LiCoSc$_{2}$ (Fm-3m) / DFT (r2SCAN) / C44: 16.31 GPa / Poisson's ratio (Voigt–Reuss–Hill average): 0.357 / longitudinal sound speed in the polycrystalline material: 5.344 km s⁻¹ / transverse elastic wave velocity in the polycrystal: 2.521 km s⁻¹ / θ$_{D}$ from elastic constants: 331.8 K
Ba$_{2}$RuMnBi$_{4}$ (I-4m2), under biaxial strain of +1.5% in the (001) plane, other dimensions fixed / DFT-PBE (remark: doubtful) / density of states within about 0.2 eV of the Fermi energy: 1.113 states/eV per atom / E(ε) − E(0): 3.708 meV per atom / average in-plane normal stress (+ tensile, − compressive): 1.348 GPa
TiSe2O6 (P21/c), -3% biaxial strain in the (100) plane / HSE03 / theoretical E$_{g}$^dir: 3.704 eV
Cu$_{2}$CdGeO$_{4}$ (P-3m1) / MACE-MPA-0 (machine-learned potential) / lowest q = 0 optical phonon frequency ν$_{opt}$ (minus sign if imaginary): 28.05 1/cm
TaNbS2Te2 (P-6m2) / PBE+D3(BJ) / cell volume per atom: 21.6 A^3/atom
Cu2In2O5 (P63/mmc) / RPBE (remark: doubtful: it includes the strain energy of another functional's geometry) / heat of formation: -0.88 eV per atom
Tl2Al2SSe3 (P3m1) / PBE+D3(BJ) / cell volume per atom: 26.2 A^3/atom
Fe$_{3}$Ni$_{2}$ (P4/mmm), biaxially strained by -1.2% in the (001) plane / DFT-PBE / net spin moment: 1.74 Bohr magnetons per atom [experimental value: unstrained Fe0.6Ni0.4 (alloy, Fm-3m): saturation moment per atom 1.673 μB (5 K, SQUID magnetometry)]
InGaAsSb (Pmm2), biaxially strained by -1.2% in the (100) plane / DFT-PBEsol / maximum distance from In to its first-shell neighbors: 2.765 Å / lattice strain perpendicular to the (100) planes: 0.846 %
ZnSnPBi (Pmm2) / DFT-PBEsol / density of states within about 0.2 eV of the Fermi energy: 0.185 states/eV per atom / mean Fermi velocity ⟨v$_{F}$⟩: 4.099 10⁵ m/s
TlAlBi$_{2}$ (P4/mmm) / PET-MAD-S 1.6 (machine-learned potential) / C44: 14.00 GPa
ScZrRu$_{3}$Ni$_{3}$ (P-4m2), +0.8% uniaxial strain parallel to [110] / DFT-PBEsol / cell length a: 3.858 Å / unit-cell parameter c: 7.363 Å / calculated density: 9.328 g/cm3 / mean nearest-neighbour distance: 2.647 Å / d$_{min}$(Zr–first shell): 2.690 Å / maximum distance from Zr to its first-shell neighbors: 2.738 Å
In$_{2}$GaSb$_{3}$ (I-4m2) / PET-OMAD-S (machine-learned potential) / lowest q = 0 optical phonon frequency ν$_{opt}$ (minus sign if imaginary): 44.30 1/cm
NaLiP$_{2}$Se$_{4}$ (Cm) / DFT-PBEsol / mean first-shell distance ⟨R⟩ for the P site: 2.435 Å
MoCrO$_{5}$S (Pm), biaxially strained by -1.5% in the (001) plane / DFT (LDA) (remark: doubtful: it relaxed to a cell whose proportions differ from the given one's by over 8%) / E(ε) − E(0): 3.384 meV per atom / average in-plane normal stress (+ tensile, − compressive): -2.390 GPa
tetragonal Pb2HfNbO6 (P4/mmm) / MACE-MPA-0 (machine-learned potential) (remark: without LO-TO splitting) / highest phonon wavenumber at q = 0 (without LO–TO splitting): 628 1/cm
Cd4SSeTe2 (Pm), +3% biaxial strain in the (001) plane / DFT-PBEsol (remark: without LO-TO splitting) / highest phonon wavenumber at q = 0 (without LO–TO splitting): 246 1/cm
CrFeHgZn (P4mm), under an applied pressure of 2 GPa / DFT-PBEsol (remark: not the ground state) / theoretical energy gap: 0.00 eV
SrBeTiPb$_{2}$ (P4/nmm), biaxially strained by -0.75% in the (001) plane / DFT-PBEsol / spin polarization ratio near the Fermi energy: -12.69 %
demicheleite-(Br) (bismuth sulfobromide) (Pnma), biaxially strained by +2% in the (010) plane / HSE06@PBE / theoretical energy gap: 2.66 eV [experimental value: unstrained BiSBr (Pnma): optical gap 1.96 eV (optical absorption)]
GeSSe, sheet / hybrid DFT (HSE06) (remark: doubtful) / CBM depth below vacuum: 5.61 eV
ScVSi$_{2}$ (Pmn2$_{1}$) / PET-OMat-S (machine-learned potential) (remark: without LO-TO splitting) / highest phonon wavenumber at q = 0 (without LO–TO splitting): 419 1/cm
BiCoO$_{2}$S (Pmm2), under an applied pressure of 1.5 GPa / optB88-vdW / theoretical energy gap: 0.00 eV
Sc$_{4}$InN$_{5}$ (R-3m) / DFT-PBEsol (remark: without LO-TO splitting) / highest phonon wavenumber at q = 0 (without LO–TO splitting): 638 1/cm